When Cs₃ClBr₂ (space group P3̄m1, no. 164) is calculated with MACE-MPA-0+D3(BJ) (machine-learned potential), the compression modulus is 14 GPa.
We ran GGA-PBEsol on GaCrCo₂O₆ (space group R3, no. 146) and found that its volume is 9.0 A^3/atom.
We ran GGA-PBEsol on Mg8SeTe7 (space group Pmm2) (+1.5% uniaxial strain along [010]) and found that its directional harmonic mean hole mass ⟨1/mh*⟩⁻¹ is 0.431 m_0, its ΔE vs. the undeformed cell is 0.744 meV atom⁻¹ and its σ (uniaxial, tension positive) is 0.488 GPa.
When SnGe₃Se₄ (space group R3̄m, no. 166) is calculated with WC (remark: doubtful: it includes the strain energy of another functional's geometry), the heat of formation is -0.33 eV/atom.
We ran GGA-PBEsol on Si₂GeC₃ (space group Cm, no. 8) (-0.8% biaxial strain in the (100) plane) (remark: doubtful) and found that its electron effective mass m* is 0.40 m_0.
When α-NbO₂ (space group I4₁/a, no. 88) is calculated with r²SCAN, the directional harmonic mean hole mass ⟨1/mh*⟩⁻¹ is 3.179 m_0.
We ran rVV10 on C5H4N2O2 (space group P21/m) (-3% uniaxial strain along [010]) and found that its volume is 9.3 A^3/atom. As measured, unstrained C5H4N2O2 (P21/m) has a volume of 10.17 Å³/atom (293 K, diffraction).
We ran HSEsol on Ag₂BeF₄ (space group I4̄2m, no. 121) and found that its absorption edge at α = 10 μm⁻¹ is 6.134 eV, its optical reflectivity at a wavelength of 589 nm is 4.915 %, its refractive index n (λ = 589 nm) is 1.570, its k at 589 nm is 0.000, its refractive index n (λ = 193 nm) is 1.870 and its k at 193 nm is 0.232.
We ran PET-OMat-S (machine-learned potential) on FePd₃ (space group P6₃/mmc, no. 194) and found that its elastic constant C44 is 27.45 GPa, its Poisson's ratio (Voigt–Reuss–Hill average) is 0.368, its longitudinal sound speed in the polycrystalline material is 4.377 km s⁻¹, its transverse wave speed cT in a polycrystalline solid is 1.998 km s⁻¹ and its Debye temperature ΘD from the average sound velocity is 273.7 K.
When Mn8N (space group Fm-3m) is calculated with r²SCAN (remark: doubtful), the heat of formation is -0.11 eV/atom.
When IrRuNb₂O₈ (space group Imm2, no. 44) (+1.5% biaxial strain in the (001) plane, other dimensions held) is calculated with MACE-MPA-0 (machine-learned potential), the ΔE vs. the undeformed cell is 8.090 meV atom⁻¹ and the mean biaxial stress (tension positive) is 7.151 GPa.
We ran GGA-PBEsol on Na₄TeO₅ (space group I4, no. 79) (+0.5% biaxial strain in the (110) plane) and found that its volume is 13.0 A^3/atom. In the lab, unstrained Na4TeO5 (P-1) shows a volume of 11.88 Å³/atom (diffraction).